compound & symmetry & expt. & method & result \\
\hline
cubic Be$_5$Rh & No. 216 & - & the RPA on formation and cohesion (on PBEsol's orbitals) & random-phase-approximation (RPA) formation energy -0.38 eV per atom; atomisation energy per atom within the random phase approximation (RPA) 3.94 eV per atom \\
tetragonal GeF$_2$ & No. 82 & - & HSE06 & calculated smallest valence-to-conduction band separation at the same k-point 4.43 eV \\
cubic TlPd$_3$ & No. 221 & TlPd3 (I4/mmm): volume 16.11 Å³/atom (diffraction) & r²SCAN & V/N 16.6 A^3/atom \\
hexagonal Ni$_2$FeCaB$_2$ & No. 191 & - & r²SCAN & V/N 11.1 A^3/atom \\
tetragonal SnIn$_2$Te$_4$ & No. 82 & - & r2SCAN+rVV10 & net spin moment 0.00 μB per atom \\
monoclinic Cs$_5$N$_3$Se$_2$ & No. 15 & - & r²SCAN & V/N 36.1 A^3/atom \\
orthorhombic VZnCsF$_6$ & No. 74 & - & r²SCAN & net spin moment 0.00 μB per atom \\
LiMgMnTe3 & Cm & - & r²SCAN & V/N 31.7 A^3/atom \\